{"formula": "Sr₂Al₃Ge", "sg": "Pmm2", "xc": "r2SCAN", "unit-cell edge length a [angstrom]": 4.408, "cell length b [angstrom]": 4.818, "unit-cell edge length c [angstrom]": 7.608, "mass per unit volume [g/cm^3]": 3.379, "average nearest-neighbor distance [angstrom]": 2.845}
{"formula": "NbPtSi", "sg": "P6₃mc", "measured": "NbPtSi (Pnma): volume 15.00 Å³/atom (diffraction)", "xc": "r2SCAN+rVV10", "cell volume per atom [Å³ per atom]": 15.4}